First-principles data

When AuAlSe2 (space group P-3m1) is calculated with MACE-MPA-0 (machine-learned potential), the volume is 21 Å³/atom. We ran LAK on CuBiF4 (space group R-3m) and found that its volume is 14 Å³/atom. When rhombohedral lithium hafnium tungsten oxide Li2HfWO6 (space group R3, rhombohedral) is calculated with PBE, the volume is 11 Å³/atom. When Li2TaSbO6 (space group R3) (at 9 GPa) is calculated with MACE-MPA-0 (machine-learned potential), the volume is 10 Å³/atom. When hexagonal BBa3O7P (space group P63mc, hexagonal) is calculated with PBE, the volume is 17 Å³/atom. We ran r2SCAN on 2H-elemental silver and found that its volume is 17 Å³/atom. Experiment gives it a volume of 17.81 Å³/atom (diffraction). When trigonal As2Ge2Te5 (space group P-3m1, trigonal) is calculated with rev-vdW-DF2, the volume is 28 Å³/atom. When tetragonal Ti-W-Al compound TiWAl6 (space group P4/mmm, tetragonal) is calculated with PET-OMAD-S (machine-learned potential), the volume is 15 Å³/atom. We ran MACE-MPA-0 (machine-learned potential) on CsGaRe2O6 (space group P4/mmm) and found that its volume is 14 Å³/atom. When monoclinic BiGeMg10 (space group C2, monoclinic) (at 3 GPa) is calculated with MACE-MPA-0 (machine-learned potential), the volume is 22 Å³/atom. We ran SevenNet-0 (machine-learned potential) on Zr2CO (space group Imma) and found that its volume is 13 Å³/atom. When monoclinic hafnium titanium nitride HfTi5N6 (space group P2/m, monoclinic) (-3.6% biaxial strain in the (001) plane) is calculated with PBEsol, the volume is 9 Å³/atom. When hexagonal ordered CuBr1.5I0.5 (space group P-6m2, hexagonal) is calculated with SevenNet-0 (machine-learned potential), the volume is 29 Å³/atom. We ran PBE on tetragonal strontium zirconium oxide Sr3Zr2O7 (space group I4/mmm, tetragonal) and found that its volume is 15 Å³/atom. When GaAl2As3 (space group P3m1) is calculated with CHGNet 0.3.0 (machine-learned potential), the volume is 24 Å³/atom. When rhombohedral potassium lithium tantalum oxide KLiTa2O6 (space group R3, rhombohedral) (+2% uniaxial strain along [0001]) is calculated with SevenNet-l3i5 (machine-learned potential) (remark: doubtful), the volume is 13 Å³/atom. When beta-brass (CuZn) (space group Pm-3m) is calculated with PBEsol, the volume is 12 Å³/atom. Experiment gives it a volume of 12.77 Å³/atom (diffraction). When trigonal iron nickel silicide FeNi3Si2 (space group P-3m1, trigonal) (at 3 GPa) is calculated with MACE-MPA-0 (machine-learned potential), the volume is 11 Å³/atom. When rhombohedral tantalum molybdenum nitride TaMo3N4 (space group R-3m, rhombohedral) (at 6 GPa) is calculated with PBE, the volume is 10 Å³/atom. We ran PBEsol on Li2MnO2 (space group P-3m1) and found that its volume is 9 Å³/atom. In the lab, it shows a volume of 9.38 Å³/atom (diffraction). We ran PET-OMat-S+D3(BJ) (machine-learned potential) on hexagonal ordered W0.5Mo0.5S2 (space group P-6m2, hexagonal) (+3% biaxial strain in the (0001) plane) and found that its volume is 18 Å³/atom. We ran GFN1-xTB (tight binding) on rhombohedral carbon (C) (space group R-3m, rhombohedral) and found that its volume is 9 Å³/atom. In the lab, C (Fd-3m) shows a volume of 5.67 Å³/atom (323 K, diffraction). When rhombohedral sodium bismuth selenide NaBiSe2 (space group R-3m, rhombohedral) is calculated with PBEsol, the volume is 26 Å³/atom. We ran RPBE on tetragonal ordered MgS0.8Se0.2 (space group I-4m2, tetragonal) and found that its volume is 25 Å³/atom.